First-principles data

HSE06 run on Cs2PbSnI6 in Fm-3m finished: theoretical bandgap energy = 1.33 eV [expt.: Cs2PbSnI6 (alloy, Pnma): band gap 1.35 eV (film, optical absorption onset)]
r²SCAN+U run on cubic RbInTiF6 in F-43m finished: theoretical bandgap energy = 3.34 eV
HSE06 run on orthorhombic MnI2 (manganese(II) iodide) in Pnnm finished: theoretical bandgap energy = 3.17 eV [expt.: MnI2 (P-3m1): band gap 4.4 eV (film, 1 layer, scanning tunnelling microscopy and spectroscopy)]
HSE06 run on HfZr2Se4S2 in P3m1 finished: theoretical bandgap energy = 0.95 eV
HSE06 run on rhombohedral RbNaIn2Te4 in R-3m finished: theoretical bandgap energy = 0.75 eV
r2SCAN run on orthorhombic Ba2SiO4 (barium orthosilicate) in Cmcm finished: theoretical bandgap energy = 4.40 eV
HSE06 run on trigonal CuScHfS4 in P3m1 finished: theoretical bandgap energy = 0.16 eV
HSE06 run on monoclinic LiGaSi2N4 in Cc finished: theoretical bandgap energy = 4.90 eV
HSE06 run on rhombohedral AgBiO3 (silver bismuthate) in R-3 finished: theoretical bandgap energy = 0.00 eV [expt.: optical gap 0.8 eV (diffuse reflectance)]
DD-r²SCANH with spin-orbit coupling run on orthorhombic RbKAuSb in Pmmn finished: theoretical bandgap energy = 1.84 eV
HSEsol run on Tl2SbCl5 in C2 finished: theoretical bandgap energy = 3.26 eV
PBE run on monoclinic Gd3C2Cl3 in P21/m finished: theoretical bandgap energy = 0.00 eV
HSE06 run on monoclinic Tl2O3 (thallium(III) oxide) in C2/m finished: theoretical bandgap energy = 0.34 eV [expt.: Tl2O3 (Ia-3): band gap 1.4 eV (degenerate n-type)]
HSE06 run on rhombohedral Sr2BN2Br in R-3m finished: theoretical bandgap energy = 3.58 eV
PBE run on monoclinic CsAlS2 in C2/c finished: theoretical bandgap energy = 3.36 eV
r²SCAN+rVV10 run on orthorhombic CuHgSCl in Pbam finished: theoretical bandgap energy = 0.92 eV [expt.: CuHgSCl (orthorhombic): band gap 1.52 eV (298 K)]
r2SCAN run on tetragonal Th2RuC2 in I4/mmm finished: theoretical bandgap energy = 0.00 eV
r²SCAN+U run on YbNiO3 in P21/c finished: theoretical bandgap energy = 0.27 eV
r2SCAN run on NaLi2NbO4 in Pmn21 finished: theoretical bandgap energy = 5.57 eV
GW (G0W0@HSE06) run on LiSrAs in P63/mmc, start: HSE06 finished: theoretical bandgap energy = 2.43 eV
r2SCAN run on Ta3Ni4Bi2 in I4/mmm finished: theoretical bandgap energy = 0.00 eV
r²SCAN+U run on rhombohedral MnFeO3 in R-3 finished: theoretical bandgap energy = 0.00 eV
r²SCAN+U run on rhombohedral Li2MnO3 in R-3m finished: theoretical bandgap energy = 2.28 eV [expt.: Li2MnO3 (C2/m): optical gap 2.03 eV (roughly, at an unstated temperature, from the optical absorption edge)]
DD-RSH-CAM run on Li2BeH4 in I-42d finished: theoretical bandgap energy = 7.25 eV
HSE06 run on GeIBr2 in C2/m finished: theoretical bandgap energy = 2.88 eV
HSE06 run on tetragonal RbCdCl3 (rubidium cadmium chloride) in P4/mbm finished: theoretical bandgap energy = 3.52 eV
HSE06 run on Ba2TcO4 in Pbam finished: theoretical bandgap energy = 2.49 eV
GW (G0W0@HSE06) run on Cs2H17 in Pmm2 finished: theoretical bandgap energy = 5.96 eV
r²SCAN+U run on rhombohedral NiMnFe2O6 in R3 finished: theoretical bandgap energy = 1.98 eV
HSE06 run on SiAs in Amm2 finished: theoretical bandgap energy = 1.92 eV [expt.: SiAs (C2/m): band gap 1.45 eV (powder, diffuse reflectance)]
HSE06 run on orthorhombic Li3CuS2 in Ibam finished: theoretical bandgap energy = 3.36 eV
HSE06 run on monoclinic HfTeSe in C2/m finished: theoretical bandgap energy = 0.34 eV